Simulation summary

When an ultrathin sheet of VSe2 (on the lattice of NbSe2) is calculated with PBE, the average nearest-neighbour interatomic distance is 2.522 angstrom, the thickness t measured between outermost atomic centres is 3.051 angstrom and the ⟨d⟩ from the V site to its 6 NNs is 2.522 angstrom.
We ran PBE on Ge3Sn in P-4m2 (-1.2% uniaxial strain along [110]) and found that its ⟨ε⊥⟩ is 0.354 %.
We ran RPBE on Co in Im-3m and found that its calculated bandgap energy is 0.00 eV. As measured, Co (P63/mmc) has a band gap of 0 eV (a metal, no gap).
When an ultrathin sheet of Sn2PtS4Se2 (+0.8% biaxial strain in its plane) is calculated with PBE, the lowest zone-center optical phonon frequency (negative if imaginary) is 54.53 1/cm.
We ran PBE on Mn6ZnGaN2 in Fm-3m and found that its density of electronic states g(E) within roughly 0.2 eV on either side of the Fermi level is 0.683 states/eV per atom, its electron spin polarization in an energy window around EF is -30.44 % and its maximum local spin moment is 1.283 μB.
We ran PBEsol on BiSc2InN4 in P4/mmm and found that its unit-cell parameter a is 4.676 angstrom, its unit-cell edge length c is 4.722 angstrom, its D_calc is 7.555 g/cm³, its average nearest-neighbour interatomic distance is 2.338 angstrom, its shortest Sc–X distance (X in the first shell) is 2.338 angstrom and its first-shell Sc bond distance (max.) is 2.361 angstrom.
We ran PBE on Cu2AuAg in Pmm2 (-0.5% biaxial strain in the (001) plane) and found that its volume is 15.2 Å³ per atom.
We ran MACE-MPA-0 (machine-learned potential) on FeAu2Ni4 in R-3m (remark: without LO-TO splitting) and found that its maximum zone-center phonon frequency (no LO-TO splitting) is 262 1/cm.